DFT results

compound & space group & case & functional & result & measured \\
\hline
Zn2PbP2 & P-4m2 & - & vdW-DF-cx & electronic DOS in a window of about ±0.2 eV centered on the Fermi energy 0.447 states/eV per atom & - \\
IrNi₃Si₄ & Cc & uniaxial [001] strain of +1.6%, laterally clamped & r2SCAN meta-GGA & mean distance to the closest neighbouring atom 2.311 Å; shortest Ir–neighbor distance in the first coordination shell 2.351 Å; longest Ir bond length in the first coordination shell 2.468 Å & - \\
rhombohedral WS₂ & - & [11̄00], [0001] shear strain component = +1.2% & GFN1-xTB (tight binding) & calculated direct band gap 2.140 eV & unstrained WS2 (3R, R3m): smallest direct gap 2.06 eV (77 K, A exciton transition energy, exciton binding not added) \\
CaCl2-type CaBr2 & Pnnm & - & r²SCAN+D4 & average volume per atom 32.4 Å3/atom & volume 32.74 Å³/atom (diffraction) \\
Mo2S3Se & - & sheet, +1.5% uniaxial strain along a shortest lattice vector & PET-OMat-S (machine-learned potential) & elastic strain energy 2.205 meV/atom; uniaxial stress (tension positive) 1.552 N/m & - \\
In₆PAs₂Sb₃ & Cm & (100) plane strained biaxially by -0.5% & optB88-vdW & electronic DOS in a window of about ±0.4 eV centered on the Fermi energy 0.426 states/eV per atom & - \\
Cs₂LiLuCl₆ & R3̄m & -1.2% uniaxial strain parallel to [112̄0] & CHGNet 0.3.0+D3(BJ) (machine-learned potential) & elastic strain energy 0.342 meV/atom; uniaxial stress (tension positive) -0.326 GPa & - \\
Pb₂SeTe & R3̄m & at 2 GPa & PBE0@PBE & calculated band gap 1.18 eV & PbSe0.5Te0.5 (alloy, Fm-3m) at ambient pressure: band gap 0.3 eV (300 K, optical gap) \\